Ga<sub>2</sub>Sb<sub>3</sub>P<sub>3</sub>As<sub>2</sub> in Imm2, at the lattice parameters of Ga<sub>2</sub>Al<sub>3</sub>P<sub>3</sub>As<sub>2</sub> by PBE -> average distance from each atom to its closest neighbor 2.441 angstrom, mean distance d<sub>avg</sub> of the 4 nearest atoms from the Sb site 2.683 angstrom
Rb<sub>2</sub>SnPbI<sub>6</sub> in P4/mmm by PET-MAD-S 1.6 (machine-learned potential) -> V/N 49.2 Å³ per atom
CdZn3Se4 in P-43m by PBE+D3 -> V/N 24.0 Å³ per atom
BeCd<sub>3</sub>O<sub>4</sub> in Cm by PBE (remark: doubtful: the gap is so narrow that the bands may be inverted) -> reciprocal of the direction-averaged inverse hole effective mass 0.245 m_0
Rb<sub>2</sub>NaFeF<sub>6</sub> elpasolite by PBE -> magnetic moment per atom 0.50 μ_B/atom
PdCrO<sub>2</sub> in C2/m by WC -> average DOS within approximately ±0.4 eV of the Fermi level 0.289 states/eV per atom, maximum local spin moment 2.254 μB; vs expt.: PdCrO2 (delafossite, R-3m): ordered moment 2.2 μB (single crystal, for Cr, 2 K, single-crystal neutron diffraction)
BaPbZrHfO<sub>6</sub> in Pmm2 by PBE -> electron effective mass 0.59 m_0
CaAl<sub>2</sub>HfO<sub>6</sub> in R32 by LDA -> V/N 9.5 Å³ per atom
HfTi<sub>3</sub>O<sub>8</sub> in Cm by GFN1-xTB (tight binding) -> V/N 11.3 Å³ per atom
Co2PdNi in R-3m, -3% biaxial strain in the (0001) plane, other dimensions held by PBEsol -> magnetic moment per atom 1.02 μ_B/atom
CrFeNi<sub>2</sub>P<sub>2</sub> in P-62m, (0001) in-plane biaxial strain of +3% by PBE -> magnetic moment per atom 0.70 μ_B/atom
MgCd<sub>2</sub>HgS<sub>4</sub> in P1, P1 chemical order, 67% hetero-pairs by HSE06@PBE -> theoretical band gap 2.19 eV